Calculated properties

When L12 AuCu3 is calculated with GGA-PBEsol, the elastic constant C44 is 80.13 GPa, the Poisson's ratio (Hill average) is 0.352, the longitudinal speed of sound in a polycrystal is 4.425 km/s, the transverse speed of sound in a polycrystal is 2.116 km/s and the elastic Debye temperature is 302.8 K. Measurements on it find a C44 of 66.3 GPa (fcc, single crystal, ordered) and a Debye temperature of 285 K (calorimetric, ordered).
When NiRu [R-3m] (+3% biaxial strain in the (0001) plane) is calculated with LAK, the volume is 13 Å³ per atom.
We ran LDA on ordered In0.5Ga0.5N [P3m1] (+2% biaxial strain in the (10-10) plane) and found that its energy relative to the unstrained cell is 9.888 meV/atom and its mean in-plane stress, positive in tension is 5.997 GPa.
When SnPb5Se6 [P2/m] (+1.6% biaxial strain in the (010) plane) is calculated with GGA-PBE, the energy relative to the unstrained cell is 4.174 meV/atom and the mean in-plane stress, positive in tension is 1.367 GPa.
When ordered AlP0.2As0.8 [Cm] (on the lattice of Ga5PAs4) is calculated with r2SCAN+D3(BJ), the calculated smallest direct gap is 2.607 eV.
We ran GGA-PBEsol on ordered Cd0.5Zn0.5Se [P63mc] (+1.5% biaxial strain in the (0001) plane) and found that its hole mass (harmonic mean over directions) is 0.185 m_e, its energy relative to the unstrained cell is 3.042 meV/atom and its mean in-plane stress, positive in tension is 1.399 GPa.
When LuSi2 [P6/mmm] (+0.5% biaxial strain in the (0001) plane) is calculated with GGA-PBE, the lattice constant a is 4.117 Å, the lattice constant c is 3.767 Å, the density is 6.941 g/cm³, the mean distance to the nearest neighbour is 2.596 Å, the shortest distance from Lu to its first shell of neighbours is 3.033 Å and the longest distance from Lu to its first shell of neighbours is 3.033 Å. Experimentally, unstrained LuSi2 (hexagonal, P6/mmm) has a = 3.74 Å. Experimentally, unstrained LuSi2 (phase not stated) has a density of 7.8 g/cm³ (X-ray).
We ran GGA-PBEsol on SrRuO3 (monostrontium ruthenate) [I4/mcm] (+1% biaxial strain in the (110) plane) and found that its density of states within about 0.2 eV of the Fermi level is 0.526 states/eV per atom, its spin polarisation near the Fermi level is -19.09 %, its largest spin moment on one atom is 1.144 μB, its energy relative to the unstrained cell is 2.412 meV/atom and its mean in-plane stress, positive in tension is 3.520 GPa. Experiment gives unstrained SrRuO3 (Pnma) an ordered moment of 1.4 μB (for Ru, neutron powder diffraction).
When Al4NiPt3 [R3] (+1.2% biaxial strain in the (0001) plane) is calculated with EAM (force field), the volume is 15 Å³ per atom.
We ran rSCAN on Pb4As [I4/mmm] and found that its calculated band gap is 0.0 eV.
We ran LDA on ordered AlP0.5Sb0.5 [P3m1] (at 3 GPa) (remark: without LO-TO splitting) and found that its highest zone-center phonon is 438 cm⁻¹.
We ran Buckingham (force field) on rutile (titanium(IV) oxide) (-1.2% biaxial strain in the (100) plane) and found that its volume is 10 Å³ per atom. In experiments on unstrained TiO2 (P42/mnm), the volume is 10.41 Å³/atom (diffraction).
We ran GGA-PBEsol on Ca3P2 (tricalcium diphosphide) [P-3m1] and found that its volume is 25 Å³ per atom.
When B20 RuGe is calculated with r²SCAN, the melting point is 1506 K. As measured, RuGe (P213) has a melting point of 1500 °C (approximate).
We ran GGA-PBEsol on VZrSe4 [Pc] (-3.6% biaxial strain in the (001) plane) and found that its volume is 20 Å³ per atom.
When WMo3S6Se2 [Cm] is calculated with HSE06@PBE, the calculated smallest direct gap is 1.993 eV.
When Ni5AuSn2 [Amm2] (-3% uniaxial strain along [010]) is calculated with PET-OMat-S (machine-learned potential), the volume is 14 Å³ per atom.
We ran GGA-PBEsol on GeHf5N8 [I-4] and found that its calculated smallest direct gap is 1.738 eV.
We ran LAK on Rb2CsScF6 [I4/m] (+1.2% biaxial strain in the (110) plane) and found that its electron effective mass is 0.51 electron masses.
We ran r²SCAN on ZnRbCO3F [P-6m2] and found that its electron effective mass is 0.41 electron masses.
When Mo2WN3 [Cmc21] is calculated with GGA-PBEsol, the volume is 10 Å³ per atom.
When GePbCSn [P3m1] is calculated with GGA-PBEsol, the density is 7.840 g/cm³, the mean distance to the nearest neighbour is 2.470 Å, the lattice constant a is 3.506 Å, the lattice constant c is 16.34 Å and the mean distance from the Pb site to its first shell of neighbours is 2.891 Å.
When SbCrN [P4/nmm] is calculated with GGA-PBE, the magnetic moment is 0.1 μB per atom.
When NbNiSi [F-43m] is calculated with optB88-vdW, the volume is 15 Å³ per atom.